According to G0W0 with spin-orbit coupling, Li2Pb2S3 (space group R-3m) has a calculated band gap of 1.59 eV.
According to r2SCAN, Hf4PdAg (space group P4/mmm) has a calculated band gap of 0.00 eV.
At the r2SCAN+rVV10 level, Sc4SeS4 (space group Cm) shows a calculated band gap of 0.00 eV.
At the r2SCAN+U level, Li2NiO3 (space group C2/m) shows a calculated band gap of 1.65 eV.
At the r2SCANh level, MgBe15Si16As16P16 (space group P1) shows a calculated band gap of 1.81 eV.
According to PBEsol, Pt2Mo-type MoNi2 (space group Immm) has a calculated band gap of 0.00 eV.
At the HSE06 level, Cu2ZnSiTeS3 (space group Cm) shows a calculated band gap of 1.85 eV.
According to GW (G0W0@r2SCAN), Mg2CdO3 (space group P-3m1) (start: r²SCAN) has a calculated band gap of 4.35 eV.
At the HSE06 level, monoclinic ferric arsenate shows a calculated band gap of 4.12 eV.
At the r2SCANh level, RuSi2 (space group Cmce) shows a calculated band gap of 1.24 eV.
At the HSE06 level, Al2SnO5 (space group Cmcm) shows a calculated band gap of 5.10 eV.
According to DD-r2SCANH with spin-orbit coupling, perovskite calcium zirconium sulfide (space group Pnma) has a calculated band gap of 2.17 eV.
According to HSE06, wurtzite zinc oxide has a calculated band gap of 2.52 eV. As measured, it has a band gap of 3.2 eV (wurtzite).
According to r2SCAN, Ba24Sn7OsO40 (space group I-4) (no spin) has a calculated band gap of 0.50 eV.
According to HSE06, InSbTe3 (space group R3m) has a calculated band gap of 0.29 eV.
According to HSE06, Hf3Al2N (space group P4_132) has a calculated band gap of 0.00 eV.
At the r2SCAN+rVV10 level, SbC2N2H5F6 (space group P2_1/c) shows a calculated band gap of 5.91 eV.
According to r2SCANh, Ga3AlP4 (space group P-43m) has a calculated band gap of 2.36 eV.
According to HSE06, Cs2CaBr4 (space group I4/mmm) has a calculated band gap of 5.51 eV.
At the evGW0 level, In2GeS4 (space group C2/m) shows a calculated band gap of 1.29 eV.
At the r2SCAN level, Mg3Rh3Bi (space group R-3m) shows a calculated band gap of 0.00 eV.
According to r2SCANh, HfSnO4 (space group Cmmm) has a calculated band gap of 4.01 eV.
At the HSE06 level, perovskite yttrium chromite shows a calculated band gap of 4.43 eV.
According to HSE06, CdZn4Se5 (space group I-4) has a calculated band gap of 2.23 eV. Experimentally, Cd0.2Zn0.8Se (alloy, zincblende, F-43m) has a band gap of 2.37 eV (film, 300 K, spectroscopic ellipsometry).